wurtzite boron phosphide, (0001) in-plane biaxial strain of +1% | RPBE | calculated smallest direct gap: 2.683 eV; vs lab value: BP (F-43m): smallest direct gap 4.25 eV (film, photo- and electroreflectance)
ordered Hf0.5Ti0.5O2 [#7], -2.4% equibiaxial strain in (001), other strain components zero | PET-OMat-S (machine-learned potential) (remark: without LO-TO splitting) | highest zone-center phonon: 801 cm⁻¹